At the r²SCAN level, Sr$_4$Zn [Cmcm] shows a max. atomic moment of 0.07 μB, a spontaneous magnetization of 0.00 T, a magnitude of the spin polarization at the Fermi level of 0.00 % and an energetic preference for ferromagnetism over the lowest-lying alternative ordering of -4 meV per magnetic atom.
At the r2SCAN+U level, La$_3$MoO$_6$ [R$\bar{3}$] (remark: the magnetic order is undecided) shows a max. atomic moment of 1.86 μB, a spontaneous magnetization of 0.00 T and an energetic preference for ferromagnetism over the lowest-lying alternative ordering of -1 meV per magnetic atom.
According to r²SCAN, FeGaAl [I4mm] has a max. atomic moment of 1.37 μB, a spontaneous magnetization of 0.00 T, a magnitude of the spin polarization at the Fermi level of 0.00 % and an energetic preference for ferromagnetism over the lowest-lying alternative ordering of -141 meV per magnetic atom.
At the r²SCAN level, Cu$_2$PdTi$_2$ [Immm] shows a max. atomic moment of 0.50 μB, a spontaneous magnetization of 0.00 T, a magnitude of the spin polarization at the Fermi level of 0.00 % and an energetic preference for ferromagnetism over the lowest-lying alternative ordering of -5 meV per magnetic atom.
At the r2SCAN+U level, RbAg2FeV2O8 [P-3] shows a max. atomic moment of 4.03 μB, a spontaneous magnetization of 0.00 T and an energetic preference for ferromagnetism over the lowest-lying alternative ordering of -1 meV per magnetic atom. In experiments on it, the ordered moment is 3.3 μB (for Fe, 1.5 K, neutron powder diffraction).
According to r²SCAN, kagome FeSn has a max. atomic moment of 2.60 μB, a spontaneous magnetization of 0.76 T, a magnitude of the spin polarization at the Fermi level of 7 % and an energetic preference for ferromagnetism over the lowest-lying alternative ordering of 12 meV per magnetic atom. As measured, FeSn (P6/mmm) has an ordered moment of 1.5 μB (hexagonal, for Fe, neutron diffraction).
At the r²SCAN level, Co$_2$FeY$_2$ [Cmce] shows a max. atomic moment of 2.55 μB, a spontaneous magnetization of 0.00 T, a magnitude of the spin polarization at the Fermi level of 0.00 % and an energetic preference for ferromagnetism over the lowest-lying alternative ordering of -30 meV per magnetic atom.
At the HSE level, CoK$_2$Pt$_2$S$_4$ [Fmmm] (remark: the magnetic order is undecided) shows a max. atomic moment of 1.06 μB, a spontaneous magnetization of 0.00 T and an energetic preference for ferromagnetism over the lowest-lying alternative ordering of -1 meV per magnetic atom.
At the r²SCAN level, Zn4MnS5 [P3m1] shows a max. atomic moment of 4.11 μB, a spontaneous magnetization of 0.00 T and an energetic preference for ferromagnetism over the lowest-lying alternative ordering of -136 meV per magnetic atom.
According to r²SCAN, CrH$_8$Li$_6$ [Fm$\bar{3}$m] has a max. atomic moment of 2.62 μB, a spontaneous magnetization of 0.35 T, a magnitude of the spin polarization at the Fermi level of 100 % and an energetic preference for ferromagnetism over the lowest-lying alternative ordering of 39 meV per magnetic atom.
At the r²SCAN level, Cr$_2$Si$_2$Th [I4/mmm] shows a max. atomic moment of 3.01 μB, a spontaneous magnetization of 0.00 T, a magnitude of the spin polarization at the Fermi level of 0.00 % and an energetic preference for ferromagnetism over the lowest-lying alternative ordering of -333 meV per magnetic atom. In experiments on it, the ordered moment is 1.2 μB (for Cr, give or take 0.15, at 1.5 K, by neutron diffraction, on a powder).
According to HSE, Gd$_2$O$_4$Sr [Pnma] has a max. atomic moment of 6.86 μB, a spontaneous magnetization of 0.00 T and an energetic preference for ferromagnetism over the lowest-lying alternative ordering of -2 meV per magnetic atom. Measurements on it find an ordered moment of 6.8 μB (for Gd, 1.6 K, powder neutron diffraction).
At the HSE level, GdO$_4$V$_2$ [Pnma] shows a max. atomic moment of 6.85 μB, a spontaneous magnetization of 0.00 T and an energetic preference for ferromagnetism over the lowest-lying alternative ordering of -51 meV per magnetic atom.
According to r2SCAN+rVV10, AgBi$_2$F$_{12}$ [P$\bar{1}$] (remark: the magnetic order is undecided) has a max. atomic moment of 0.61 μB and a spontaneous magnetization of 0.05 T.
At the r2SCAN+U level, Ca$_8$CoO$_{28}$Si$_8$Zn$_3$ [P$\bar{4}$] (remark: the magnetic order is undecided) shows a max. atomic moment of 2.50 μB, a spontaneous magnetization of 0.06 T and an energetic preference for ferromagnetism over the lowest-lying alternative ordering of 0.0 meV per magnetic atom.
At the r²SCAN level, EuMo2Ge2N [P4/mmm] shows a max. atomic moment of 6.67 μB, a spontaneous magnetization of 0.76 T, a magnitude of the spin polarization at the Fermi level of 23 % and an energetic preference for ferromagnetism over the lowest-lying alternative ordering of 9 meV per magnetic atom.